{"compound": "BaSrAgBi intermetallic", "space_group": "F4̄3m", "method": "LAK", "V/N [Å³/atom]": 37}
{"compound": "C₄H₃Cl₂NS", "space_group": "P2₁/c", "system": "at 3 gigapascals", "method": "r2SCAN+D3(BJ)", "V/N [Å³/atom]": 12, "measured": "C4H3Cl2NS (P21/c) at ambient pressure: volume 15.05 Å³/atom (293 K, diffraction)"}
{"compound": "Ba₂Cu₄Sn₃Bi intermetallic", "space_group": "P4̄m2", "method": "DFT-HSE06", "V/N [Å³/atom]": 24}
{"compound": "Mo₃TaSSe₇", "space_group": "Pm", "method": "r2SCAN+D3(BJ)", "V/N [Å³/atom]": 21}
{"compound": "titanium chromium nitride (Ti₄CrN₅)", "space_group": "R3̄m", "method": "BEEF-vdW", "V/N [Å³/atom]": 9}
{"compound": "lead platinum oxide (PbPtO₄)", "space_group": "P2/m", "method": "DFT-PBEsol", "V/N [Å³/atom]": 12}
{"compound": "RuRh₂In₃ intermetallic", "space_group": "I4/mmm", "system": "I4/mmm-ordered, unlike-pair fraction 56%", "method": "DFT-PBEsol", "V/N [Å³/atom]": 16}
{"compound": "TaCo₄ intermetallic", "space_group": "I4/m", "method": "DFT-PBEsol", "remark": "doubtful: it relaxed to a cell whose proportions differ from the given one's by over 8%", "V/N [Å³/atom]": 11}
{"compound": "WNi₂ intermetallic", "space_group": "C2/m", "method": "DFT-HSE06", "V/N [Å³/atom]": 12}
{"compound": "Co₆NiPd intermetallic", "space_group": "Pm", "system": "Pm-ordered, unlike-pair fraction 67%", "method": "DFT-r2SCAN", "V/N [Å³/atom]": 11}
{"compound": "Y2CoWO6", "space_group": "R-3", "system": "spins alternating (0001) planes", "method": "DFT-PBEsol", "V/N [Å³/atom]": 11}
{"compound": "TiZnPb₂ intermetallic", "space_group": "P4/mmm", "method": "optB86b-vdW", "V/N [Å³/atom]": 22}
{"compound": "AgSnSb", "space_group": "P3m1", "system": "-0.5% biaxial strain in the (0001) plane", "method": "DFT-PBEsol", "V/N [Å³/atom]": 24}
{"compound": "L21 InNi₂U", "system": "+2.4% (001) biaxial strain", "method": "DFT (LDA)", "V/N [Å³/atom]": 16}
{"compound": "titanium zirconium oxide (Ti₂Zr₂O)", "space_group": "P4/mmm", "system": "-1.6% (110) biaxial strain", "method": "LAK", "V/N [Å³/atom]": 17}
{"compound": "magnesium mercury lead phosphide (MgHgPb₂P₄)", "space_group": "I4̄", "method": "DFT-HSE06", "V/N [Å³/atom]": 26}
{"compound": "C₂H₁₆Ga₉N", "space_group": "P2₁", "method": "r2SCAN+D3(BJ)", "V/N [Å³/atom]": 14}
{"compound": "MgSc2GeO6", "space_group": "P-6m2", "method": "DFT-PBEsol", "V/N [Å³/atom]": 11}
{"compound": "HgZnCdMgTe₄", "space_group": "Pmm2", "method": "PET-MAD-S 1.6 (machine-learned potential)", "V/N [Å³/atom]": 33}
{"compound": "URhSn₅ intermetallic", "space_group": "P4/mmm", "method": "DFT-HSE06", "V/N [Å³/atom]": 23}
{"compound": "Mg₄La₂PtCd intermetallic", "space_group": "Amm2", "method": "r2SCAN+SOC", "V/N [Å³/atom]": 25}
{"compound": "CoNi intermetallic", "space_group": "R3̄m", "system": "at 9 gigapascals", "method": "MACE-MPA-0 (machine-learned potential)", "V/N [Å³/atom]": 11}
{"compound": "Cu2HgGeS2Te2", "space_group": "Fmm2", "method": "DFT-r2SCAN", "V/N [Å³/atom]": 24}
{"compound": "In5BAlN7", "space_group": "R3m", "method": "DFT-PBEsol", "V/N [Å³/atom]": 11}